crystal & symmetry & case & method & remark & calculated band gap [eV] & experiment \\
\hline
Cd$_{2}$HgZnS$_{4}$ & Amm2 & - & DFT-HSE06 & - & 1.72 & - \\
MgAgAs-type TiPtGe & - & +1.5% biaxial strain parallel to (110) & GW (G₀W₀@PBE) & - & 1.11 & - \\
Sr$_{2}$IrPtIn$_{4}$ & Amm2 & - & DFT-PBEsol & - & 0.00 & - \\
BaMg2SeS2 & Immm & +3% uniaxial strain along [001] & DFT-r2SCAN & - & 2.27 & - \\
ZrTiSe$_{2}$S$_{2}$ & P2/m & - & HSE06+D3(BJ) & - & 0.24 & - \\
BaSr3SbBr5 & Imm2 & -1.6% biaxial strain in the (010) plane & DFT-HSE06 & - & 1.99 & - \\
ScAgO$_{2}$ & P6$_{3}$/mmc & P = 8 GPa & GW (G₀W₀@r2SCAN) & - & 3.74 & ScAgO2 (R-3m) at ambient pressure: optical gap = 3.8 eV (powder, diffuse reflectance) \\
FeSi-type RuSi & P2$_{1}$3 & (111)-plane biaxial strain: -3%, cell clamped out of plane & DFT-HSE06 & doubtful & 0.55 & unstrained RuSi (P213): band gap = 0.31 eV (activated resistivity) \\
LiInO2 & I-42d & - & DD-RSH-CAM & - & 4.56 & LiInO2 (I41/amd): optical gap = 4.0 eV (from a Tauc plot, at an unstated temperature, by diffuse reflectance, on a powder) \\
Ti$_{2}$Pt$_{2}$InSb & I$\bar{4}$2d & - & DD-RSH-CAM & - & 1.04 & - \\
InSbO3 & R3m & at 6 GPa & DFT-HSE06 & - & 4.64 & - \\
Ta$_{4}$Cr & R$\bar{3}$m & - & HSE03 & - & 0.00 & - \\
CaSrZnN2 & I4mm & - & DFT (LDA) & - & 0.76 & - \\
Zr3TiS8 & R-3m & - & SCAN & - & 0.42 & - \\
BaMg$_{2}$Sb$_{2}$ & I4/mmm & - & vdW-DF-C09 & - & 0.46 & - \\
GaAl2B2N5 & Cm & +5.4% shear strain between [001] and [010] & DFT-HSE06 & - & 4.23 & - \\
Ba$_{4}$SiGeO$_{8}$ & Pmn2$_{1}$ & - & DFT-HSE06 & - & 6.07 & - \\
AgIn$_{5}$ & P$\bar{6}$2m & - & DFT-HSE06 & doubtful: it relaxed to a cell whose proportions differ from the given one's by over 8% & 0.00 & - \\
Sr$_{4}$Cu$_{2}$N & I4/mmm & - & HISS & - & 0.00 & - \\
Fe$_{3}$AlNi$_{2}$ & P3m1 & - & HISS & - & 0.00 & - \\
Ba$_{2}$HfS$_{4}$ & I4/mmm & - & DFT-HSE06 & - & 1.34 & - \\
MgCuPd$_{2}$ & P4/mmm & - & rVV10 & - & 0.00 & - \\
SrCo$_{3}$Al$_{2}$ & P6/mmm & - & DFT-r2SCAN & - & 0.00 & - \\
Pd$_{2}$B & Pnnm & - & PBEsol+SOC & - & 0.00 & - \\